Ge3Si5 (No. 25) by B3LYP => calculated band gap 1.58 eV
K2MoO4 (Fd-3m) by DFT-PBEsol => volume 17.3 Å^3/atom; vs measured: K2MoO4 (C2/m): volume 18.21 Å³/atom (diffraction)
InGaSSe (No. 187), at 2 GPa by PBE+D3(BJ) => volume 24.0 Å^3/atom
CaPd2Ge2 (No. 139) by DFT-PBEsol => electronic density of states near the Fermi level (within about 0.2 eV) 0.523 states/eV per atom
VSn3S8, 2D form, in-plane εxx = εyy = +3% by DFT-PBEsol => average nearest-neighbor distance ⟨dNN⟩ 2.476 angstrom, thickness d from the bottommost to the topmost atom 2.906 angstrom, shortest bond length from Sn to its first coordination sphere 2.581 angstrom, longest Sn bond length in the first coordination shell 2.602 angstrom
Au3Ag3Sb2 (No. 187) by PET-OMat-S (machine-learned potential) => lowest optical-branch frequency at the BZ center (negative for an imaginary mode) 19.46 cm-1
In4TeSeS2, 2D form by r2SCAN+D4 (remark: doubtful) => electron affinity 4.06 eV
NbWCrN3 (P3m1) by DFT-PBEsol (remark: not the ground state; doubtful) => calculated band gap 0.00 eV
C15 TiCo2 (Fd-3m), +1.5% uniaxial strain along [001] by SevenNet-0 (machine-learned potential) => strain energy 0.920 meV/atom, uniaxial stress (tension positive) 1.595 GPa
zinc blende ZnS by PW91 => volume 20.2 Å^3/atom; vs measured: volume 19.78 Å³/atom (diffraction)
Lu2Pd2Si (P4/mbm) by PET-OMat-S (machine-learned potential) => modulus of rigidity (Hill average) 31.78 GPa, Young's modulus (Voigt–Reuss–Hill average) 85.99 GPa, elastic tensor component C11 126.9 GPa, elastic tensor component C12 88.02 GPa, elastic tensor component C13 80.24 GPa, elastic tensor component C33 126.2 GPa
tetragonal perovskite barium titanium oxide, ε_biax = -3.6% in the (001) plane by PET-MAD-S 1.6 (machine-learned potential) => volume 13.0 Å^3/atom; vs measured: unstrained BaTiO3 (P4mm): volume 12.85 Å³/atom (diffraction)
WMoS4, 2D form by DFT-PBEsol => ionization potential (IP) 5.88 eV
CdHgTe2 (No. 123), ε = +1.5% along [001], all other strain components zero by DFT (LDA) => average nearest-neighbor distance ⟨dNN⟩ 2.978 angstrom, shortest bond length from Cd to its first coordination sphere 2.978 angstrom, longest Cd bond length in the first coordination shell 3.020 angstrom
beta-tin(IV) nitride, (11-20) in-plane biaxial strain of +2%, no out-of-plane cell relaxation by DFT-PBE => strain energy 10.29 meV/atom, average in-plane stress (tensile positive) 4.807 GPa
TiRuPb (No. 189), at 2 GPa by LAK => electronic density of states near the Fermi level (within about 0.2 eV) 0.557 states/eV per atom
LiNiGa4 (I4/mcm) by DFT-PBE => cell parameter a 6.015 angstrom, unit-cell parameter c 10.36 angstrom
ZrMoCN (No. 164), ε_biax = -3% in the (0001) plane by PET-MAD-S 1.6 (machine-learned potential) => strain energy 24.68 meV/atom, average in-plane stress (tensile positive) -11.47 GPa
In4NP2As (No. 160) by PET-MAD-S 1.6 (machine-learned potential) => formation energy from the elements -0.17 eV atom⁻¹
Ta2NbN3 (No. 174) by LAK => electronic density of states near the Fermi level (within about 0.2 eV) 0.090 states/eV per atom
Zn2Re2O7 (No. 227) by PET-OMat-S (machine-learned potential) => bulk modulus B0 151 GPa
TiCrCo4 (No. 216), ε_biax = -2.25% in the (001) plane by DFT-PBEsol => net spin moment 1.05 μ_B/atom
RhCu3 (No. 65), ε_biax = +1.5% in the (001) plane by DFT-PBEsol => volume 12.2 Å^3/atom
HfSSe, 2D form by HSE06@PBE => calculated smallest direct gap 2.623 eV
Hf2ZrTiO8 (No. 8), ε_biax = -2% in the (010) plane by DFT-PBEsol => volume 12.9 Å^3/atom
rhombohedral Ba2BiTaO6, ε_biax = -3% in the (0001) plane by vdW-DF2 => reciprocal of the direction-averaged inverse hole effective mass 0.454 m_0, strain energy 20.33 meV/atom, average in-plane stress (tensile positive) -6.269 GPa
LuNbO2 (No. 166) by MACE-MPA-0 (machine-learned potential) => elastic tensor component C44 97.95 GPa, Poisson's ratio (Hill) 0.311, longitudinal wave speed cL in a polycrystal 5.642 km/s, aggregate shear-wave velocity VS 2.954 km/s, Debye temperature ΘD from the average sound velocity 426.6 K
Ruddlesden-Popper distrontium stannate (No. 139), ε_biax = +0.75% in the (001) plane by DFT-PBE => strain along the (001) plane normal -0.475 %
Sb2SeTe2, sheet by DFT-PBE (remark: without LO-TO splitting) => ω_max(Γ) 178 cm-1
ScInN2 (No. 12), ε_biax = +2% in the (001) plane by DFT-PBEsol => reciprocal of the direction-averaged inverse hole effective mass 0.596 m_0, strain energy 9.354 meV/atom, average in-plane stress (tensile positive) 6.171 GPa
MgScGaO4 (No. 160), ε_biax = +0.8% in the (0001) plane by DFT-PBEsol => reciprocal of the direction-averaged inverse hole effective mass 1.418 m_0, strain energy 1.255 meV/atom, average in-plane stress (tensile positive) 2.240 GPa
sodium bismuth disulfide (NaBiS2) (No. 141), ε_biax = +2% in the (001) plane by HSE06@PBE => calculated band gap 1.22 eV; vs measured: NaBiS2 (alloy, Fm-3m): band gap 1.4 eV (nanostructure, optical absorption)